PBE predicts that Sn₃Fe₂Cr₃ (P6₃/mmc) has a formation energy of 0.2 eV/atom.
r2SCAN predicts that SrCaO₄H₄ (I4₁/a) has a strain at the best simple match to Ge(001) that keeps its symmetry of 12.4 %.
r2SCAN predicts that RuMnLaO₆ (P312) has a formation energy of -2.2 eV/atom.
r2SCAN gives Co₃Be₄S₇ (I4̄m2) a calculated band gap of 0.7 eV.
r2SCAN predicts that Ni₇O₈ (Fm3̄m) has a formation energy of -1.2 eV/atom.
r2SCAN gives Be₃Co₁₃Mn₂Si₂ (I4/mmm) a strain at the best match to Si(001) that keeps its symmetry of 1.0 %, a smallest cell that fits Si(001) within 2% of 15 Å², a strain at the best simple match to Si(001) that keeps its symmetry of 1.0 % and a strain at the best simple match to Si(001) of 1.0 %.
r2SCAN predicts that BaLaO₄B (P4̄2₁m) has a magnetic moment of 0.0 μB/atom.
r2SCAN gives MgBaGeO₄ (I4̄) a static dielectric constant of 9.
r2SCAN gives dinickel boride (Ni₂B) (I4/mcm) a volume of 9 Å³/atom. Experiment gives it a volume of 8.82 Å³/atom (diffraction).
r2SCAN gives Cr₂NdAsO (I4₁/amd) a volume of 17 Å³/atom.
r2SCAN predicts that AlNiMn (P4mm) has a strain at the best simple match to MgAl2O4(001) that keeps its symmetry of 2.2 %.
r2SCAN predicts that high-temperature hexagonal barium aluminate has a strain at the best simple match to Si(001) of 14.0 %.